According to DFT-r2SCAN, Zr6O2N (P-31m) has a ΔHf of -1.74 eV/atom.
According to DFT-PBEsol, YAuSnS3 (Cmcm) has a ΔHf of -1.04 eV/atom.
According to r2SCAN+SOC, CuTi4Al5 (P4/mmm) has a ΔHf of -0.42 eV/atom.
According to WC, mercury indium sulfide (HgIn2S4) (I-4) (remark: doubtful: it includes the strain energy of another functional's geometry) has a ΔHf of -0.46 eV/atom.
According to DFT (LDA), NbAgGe2 (P4/nmm) has a ΔHf of -0.23 eV/atom.
According to LAK, CaZn (Pm-3m) has a ΔHf of -0.22 eV/atom.
At the DFT-PBEsol level, Zr2CoNi (Amm2) shows a ΔHf of -0.43 eV/atom.
At the DFT-r2SCAN level, CaAg2 (P6/mmm) shows a ΔHf of -0.25 eV/atom. Experiment gives CaAg2 (Imma) a formation enthalpy of -72 kJ/mol (by solution calorimetry).
According to DFT-r2SCAN, VPd3 (P63/mmc) has a ΔHf of -0.28 eV/atom.
At the PBEsol+D3(BJ) level, LaAsSb (P4/nmm) (remark: doubtful: it includes the strain energy of another functional's geometry) shows a ΔHf of -0.94 eV/atom.
At the DFT (LDA) level, ZnAl2Se4 (R-3m) shows a ΔHf of -0.73 eV/atom.
According to DFT-PBEsol, Zr6FeCd5 (Immm) has a ΔHf of -0.11 eV/atom.
According to r2SCAN+D3(BJ), Hf2Sn3S4Se6 (P3m1) has a ΔHf of -0.97 eV/atom.
At the OFR2 level, Ba2Sc2Sn2O (I4/mmm) shows a ΔHf of -1.45 eV/atom.
At the RPA@r2SCAN level, V2Al (I4/mcm) (remark: doubtful: it includes the strain energy of another functional's geometry) shows a ΔHf of 0.03 eV/atom.
According to DFT-PBEsol, Nb3Zr3VBi2 (P-62m) has a ΔHf of -0.14 eV/atom.